First-principles data

Rh$_2$TiSn in I4/mmm, no. 139 | optB88-vdW | length of lattice vector a: 4.143 Å | unit cell dimension c: 7.367 Å
hexagonal SmPd₂Al₃ in P6/mmm | r2SCAN+rVV10 | length of lattice vector a: 5.391 Å | unit cell dimension c: 4.206 Å [experiment: a = 5.413, c = 4.2 Å (diffraction)]
BaLa$_2$In$_2$Se$_7$ in Pbam, no. 55 | rev-vdW-DF2 | length of lattice vector a: 12.130 Å | unit-cell parameter b: 12.936 Å | unit cell dimension c: 4.209 Å
Pb$_5$S$_2$I$_6$ in C2/m, no. 12 | PBE+D3 | length of lattice vector a: 14.309 Å | unit-cell parameter b: 4.436 Å | unit cell dimension c: 14.609 Å | unit-cell angle β: 97.93 deg [experiment: a = 14.338, b = 4.437, c = 14.552 Å (single crystal, single-crystal X-ray diffraction, on the paper's own axes)]
fcc Pb | r2SCAN+D4 | length of lattice vector a: 4.973 Å [experiment: a = 4.95 Å (298 K, bulk)]
chalcopyrite AgAlS$_2$ | vdW-DF2 | length of lattice vector a: 5.931 Å | unit cell dimension c: 10.537 Å [experiment: a = 5.707, c = 10.28 Å (chalcopyrite, 298 K)]
La$_2$ZrS$_5$ in Pnma, no. 62 | DFT-PBEsol | length of lattice vector a: 11.290 Å | unit-cell parameter b: 8.190 Å [experiment: a = 11.478, b = 8.201, c = 7.38 Å (100 K, diffraction, on the paper's own axes)]
CdCl2-type NiI$_2$ | DFT-r2SCAN | length of lattice vector a: 3.958 Å | unit cell dimension c: 20.625 Å [experiment: a = 3.892 Å (CdCl2 type)]
CsCl-type TmCd | r2SCANh | length of lattice vector a: 3.668 Å [experiment: a = 3.663 Å (CsCl type, 298 K)]
inverse spinel CoGa$_2$O$_4$ in Imma, no. 74 | LAK | length of lattice vector a: 5.837 Å | unit-cell parameter b: 5.983 Å | unit cell dimension c: 8.456 Å
Heusler Pd$_2$TiIn | HSEsol | length of lattice vector a: 6.341 Å [experiment: a = 6.365 Å]
UAl3 in Pm-3m | DFT-PBEsol | length of lattice vector a: 4.217 Å [experiment: a = 4.254 Å]